HgAs2O6 in P-31m, (11-20) facet, d_slab = 7.4 Å; PBEsol (remark: doubtful: it includes the strain energy of another functional's geometry); surface energy σ 0.80 J/m²
Nb2CN in R-3m, (11-20) surface, 7.8 Å film; PBEsol; work function 3.83 eV
TiSnSe4 in P-3m1, vanadium substituting for titanium, (0001)-oriented, in-plane biaxial strain of +1%, 1 of 4 sites doped; PBE+D3(BJ); a 3.717 Å; cell length c 11.67 Å; average distance from the dopant site to its 6 nearest neighbors 2.567 Å; relative change in volume per atom -0.793 %
Ti2HfCN2 in Imm2; r2SCAN; electronic DOS in a window of about ±0.4 eV centered on the Fermi energy 0.328 states/eV per atom
Sc2GaAl3N6 in C2/m; r²SCAN+D3(BJ)-ATM; ⟨ε_∞⟩ 6.828
WSeTe in P-6m2, Sc(W) (next to 6 Se), 1 in every 8 substituted; HSE06 (remark: doubtful: the moment doesn't fit the electron count, so bands are partly filled on this k-mesh); calculated highest occupied to lowest unoccupied eigenvalue gap 0.000 eV; total spin magnetic moment of the cell 2 Bohr magnetons; maximum local spin moment 0.595 Bohr magnetons
rhombohedral elemental antimony in R-3m, (11-20) facet, d_slab = 8.8 Å; PET-MAD-S 1.6 (machine-learned potential); surface energy σ 0.42 J/m²
Li9PN2 in R-3m; PBEsol; mean atomic volume 13.5 Å^3/atom
MnIn2O4 in Fd-3m, neutral Mn(In), periodic cell with 28 atoms; MS2; total spin magnetic moment of the cell 3.973 Bohr magnetons; maximum local spin moment 4.489 Bohr magnetons
CoGa3 in P4_2/mnm; MACE-MPA-0 (machine-learned potential); enthalpy of formation -0.28 eV atom⁻¹ [experiment: formation enthalpy -118 kJ/mol (give or take 0.023, by high-temperature direct synthesis calorimetry)]
Pb2SnGeS4 in Pm; optB88-vdW (remark: doubtful: it includes the strain energy of another functional's geometry); enthalpy of formation -0.62 eV atom⁻¹
norsethite BaMgC2O6 in R-3m, (11-20) facet, d_slab = 10.2 Å; PBE+D3(BJ); E_vac − E_VBM 6.42 eV
galena (lead sulphide) in Fm-3m, (110) facet, d_slab = 10.4 Å; PBEsol; surface energy σ 0.54 J/m²
GeSiCSn in R3m, (11-20) facet, d_slab = 7.5 Å; PBEsol; mean nearest-neighbour (NN) spacing 2.052 Å; film thickness measured between the outermost atomic centers 6.773 Å; minimum interatomic distance 1.793 Å
TiVO4 in Cmmm, (010) facet, d_slab = 9.9 Å; PBE; surface energy σ 0.36 J/m²
hcp zinc metal, (10-10) facet, d_slab = 9.1 Å; RPBE (remark: doubtful: it includes the strain energy of another functional's geometry); surface energy σ 0.40 J/m² [experiment: Zn (P63/mmc): mean surface energy 0.83 J/m² (at melting point)]
Sn2GeSiO8 in I-4, neutral Ge(Sn) (4-fold site), 24-atom host supercell, chemical potentials taken from the elemental phases; PET-OMat-S (machine-learned potential); formation energy 1.13 eV
Hf3InN4 in Pm-3m; PBE; electronic DOS in a window of about ±0.4 eV centered on the Fermi energy 0.275 states/eV per atom
HfZrTaSe6, Bi(Se) (next to 2 Ta and 1 Zr) in a sheet, 1 in every 18 substituted; PW91; electronic DOS in a window of about ±0.4 eV centered on the Fermi energy 0.331 states/eV per atom
YNiSb in F-43m; r²SCAN+rVV10; B_0 101 GPa
Mo3W3CoIr in R3; PET-OMat-S (machine-learned potential); mean atomic volume 15.2 Å^3/atom
Sc3InAlN5 in Imm2, (010) facet, d_slab = 4.5 Å; revTPSS; E_vac − E_VBM 3.86 eV
3R-tungsten disulphide; HSE06@PBE; calculated band gap 1.35 eV [experiment: optical gap 2.07 eV (3R)]
BaAg2SnSe4 in I222, (010) facet, d_slab = 3.7 Å; AM05; conduction band minimum below the vacuum level 3.44 eV
Ni2PAs in P-6m2, (11-20) surface, 5.2 Å film; rVV10 (remark: doubtful: it includes the strain energy of another functional's geometry); surface energy σ 1.17 J/m²
Ti2GeSi3 in C2, (100) surface, 8.5 Å film; vdW-DF-C09; work function 4.16 eV
CoNiSi4 in R-3m, (11-20) facet, d_slab = 7.6 Å; PBE; work function 4.94 eV
InAlAsSb in R3m, (11-20) surface, 6.5 Å film; PBE; surface energy σ 0.42 J/m²
3C-elemental silver, (111) facet, d_slab = 12.0 Å; r²SCAN+rVV10; electronic DOS in a window of about ±0.2 eV centered on the Fermi energy 0.280 states/eV per atom
TaMoS2Se2 in P-6m2, neutral Se vacancy, 24-atom cell; r²SCAN+D3(BJ); mean radial displacement of the defect's first coordination shell (positive outward) -0.043 Å; largest atomic shift in the host crystal 0.061 Å
Ga5AlAs4Sb2 in P1, neutral Va(As) (site 2 of 4), periodic cell with 24 atoms; rSCAN; calculated highest occupied to lowest unoccupied eigenvalue gap 0.000 eV
Ti2Ni2In in P42/mnm, (100) surface, 13.7 Å film; PET-OMAD-S (machine-learned potential); surface energy σ 1.95 J/m²